Calculated properties

With a learned potential, on a structure that the potential relaxed and DFT didn't, we obtain for SrAs2 in P21/c a MLIP-relaxed volume (no DFT relaxation) of 26.78 Å³/atom, a ΔE$_{f}$ with both energy and relaxation from an ML potential instead of DFT of -0.860 eV atom⁻¹ and a MLIP energy above competing phases (MLIP-relaxed structure, no DFT relaxation) of 35 meV per atom.
Calculations on Co$_{3}$Hf in R$\bar{3}$m, rhombohedral with a learned potential, on a structure that the potential relaxed and DFT didn't yield a MLIP-relaxed volume (no DFT relaxation) of 12.90 Å³/atom, a ΔE$_{f}$ with both energy and relaxation from an ML potential instead of DFT of -0.191 eV atom⁻¹ and a MLIP energy above competing phases (MLIP-relaxed structure, no DFT relaxation) of 88 meV per atom.
Calculations on V$_{2}$LiN$_{3}$ in P$\bar{3}$m1, trigonal with a learned potential, on a structure that the potential relaxed and DFT didn't yield a MLIP-relaxed volume (no DFT relaxation) of 8.69 Å³/atom, a ΔE$_{f}$ with both energy and relaxation from an ML potential instead of DFT of -0.867 eV atom⁻¹ and a MLIP energy above competing phases (MLIP-relaxed structure, no DFT relaxation) of 123 meV per atom.
With a learned potential, on a structure that the potential relaxed and DFT didn't, we obtain for Ag$_{2}$SiO$_{3}$ in P6$_{3}$/m, hexagonal a MLIP-relaxed volume (no DFT relaxation) of 16.53 Å³/atom, a ΔE$_{f}$ with both energy and relaxation from an ML potential instead of DFT of -1.573 eV atom⁻¹ and a MLIP energy above competing phases (MLIP-relaxed structure, no DFT relaxation) of 64 meV per atom. Experimentally, Ag2SiO3 (P212121) has a volume of 13.35 Å³/atom (diffraction).
With a learned potential, on a structure that the potential relaxed and DFT didn't, we obtain for BiBa$_{2}$Na in Fm$\bar{3}$m, cubic a MLIP-relaxed volume (no DFT relaxation) of 38.96 Å³/atom, a ΔE$_{f}$ with both energy and relaxation from an ML potential instead of DFT of -0.607 eV atom⁻¹ and a MLIP energy above competing phases (MLIP-relaxed structure, no DFT relaxation) of 113 meV per atom.
Calculations on Y$_{3}$Te$_{2}$I in P$\bar{3}$m1, trigonal with a learned potential, on a structure that the potential relaxed and DFT didn't yield a MLIP-relaxed volume (no DFT relaxation) of 28.31 Å³/atom, a ΔE$_{f}$ with both energy and relaxation from an ML potential instead of DFT of -1.209 eV atom⁻¹ and a MLIP energy above competing phases (MLIP-relaxed structure, no DFT relaxation) of 203 meV per atom.
With a learned potential, on a structure that the potential relaxed and DFT didn't, we obtain for ReSc$_{2}$C$_{3}$ in C2/m, monoclinic a MLIP-relaxed volume (no DFT relaxation) of 11.07 Å³/atom, a ΔE$_{f}$ with both energy and relaxation from an ML potential instead of DFT of -0.390 eV atom⁻¹ and a MLIP energy above competing phases (MLIP-relaxed structure, no DFT relaxation) of 144 meV per atom.
Calculations on VNbC$_{2}$ in R$\bar{3}$m, rhombohedral with a learned potential, on a structure that the potential relaxed and DFT didn't yield a MLIP-relaxed volume (no DFT relaxation) of 10.01 Å³/atom, a ΔE$_{f}$ with both energy and relaxation from an ML potential instead of DFT of -0.538 eV atom⁻¹ and a MLIP energy above competing phases (MLIP-relaxed structure, no DFT relaxation) of 72 meV per atom.
With a learned potential, on a structure that the potential relaxed and DFT didn't, we obtain for GaSi$_{2}$ in R$\bar{3}$m, rhombohedral a MLIP-relaxed volume (no DFT relaxation) of 20.77 Å³/atom, a ΔE$_{f}$ with both energy and relaxation from an ML potential instead of DFT of 0.105 eV atom⁻¹ and a MLIP energy above competing phases (MLIP-relaxed structure, no DFT relaxation) of 105 meV per atom.
With a learned potential, on a structure that the potential relaxed and DFT didn't, we obtain for ZrN in P$\bar{6}$m2, hexagonal a MLIP-relaxed volume (no DFT relaxation) of 12.15 Å³/atom, a ΔE$_{f}$ with both energy and relaxation from an ML potential instead of DFT of -1.485 eV atom⁻¹ and a MLIP energy above competing phases (MLIP-relaxed structure, no DFT relaxation) of 426 meV per atom. Experiment gives ZrN (Fm-3m) a volume of 11.99 Å³/atom (diffraction) and a formation enthalpy of -365.3 kJ/mol (298.15 K).
Calculations on Sc$_{2}$Ba$_{2}$Sb$_{3}$ in R$\bar{3}$m, rhombohedral with a learned potential, on a structure that the potential relaxed and DFT didn't yield a MLIP-relaxed volume (no DFT relaxation) of 35.27 Å³/atom, a ΔE$_{f}$ with both energy and relaxation from an ML potential instead of DFT of -0.911 eV atom⁻¹ and a MLIP energy above competing phases (MLIP-relaxed structure, no DFT relaxation) of 222 meV per atom.
With a learned potential, on a structure that the potential relaxed and DFT didn't, we obtain for GeSb$_{2}$Te$_{4}$ in Pnma, orthorhombic a MLIP-relaxed volume (no DFT relaxation) of 30.85 Å³/atom, a ΔE$_{f}$ with both energy and relaxation from an ML potential instead of DFT of -0.072 eV atom⁻¹ and a MLIP energy above competing phases (MLIP-relaxed structure, no DFT relaxation) of 41 meV per atom. As measured, GeSb2Te4 (phase not stated) has a formation enthalpy of -92 kJ/mol.
Calculations on Al$_{2}$BeHo$_{2}$B$_{7}$ in Amm2, orthorhombic with a learned potential, on a structure that the potential relaxed and DFT didn't yield a MLIP-relaxed volume (no DFT relaxation) of 10.30 Å³/atom, a ΔE$_{f}$ with both energy and relaxation from an ML potential instead of DFT of -0.411 eV atom⁻¹ and a MLIP energy above competing phases (MLIP-relaxed structure, no DFT relaxation) of 94 meV per atom.
Calculations on RhAuTe$_{3}$ in R3m, rhombohedral with a learned potential, on a structure that the potential relaxed and DFT didn't yield a MLIP-relaxed volume (no DFT relaxation) of 23.40 Å³/atom, a ΔE$_{f}$ with both energy and relaxation from an ML potential instead of DFT of -0.137 eV atom⁻¹ and a MLIP energy above competing phases (MLIP-relaxed structure, no DFT relaxation) of 185 meV per atom.
Calculations on Cs2Te in P63/mmc with a learned potential, on a structure that the potential relaxed and DFT didn't yield a MLIP-relaxed volume (no DFT relaxation) of 55.49 Å³/atom, a ΔE$_{f}$ with both energy and relaxation from an ML potential instead of DFT of -1.053 eV atom⁻¹ and a MLIP energy above competing phases (MLIP-relaxed structure, no DFT relaxation) of 150 meV per atom. In experiments on Cs2Te (Pnma), the formation enthalpy is -363 kJ/mol (at 298.15 K, by solution calorimetry).
With a learned potential, on a structure that the potential relaxed and DFT didn't, we obtain for LaGeF in P4/nmm, tetragonal a MLIP-relaxed volume (no DFT relaxation) of 21.62 Å³/atom, a ΔE$_{f}$ with both energy and relaxation from an ML potential instead of DFT of -2.146 eV atom⁻¹ and a MLIP energy above competing phases (MLIP-relaxed structure, no DFT relaxation) of 324 meV per atom.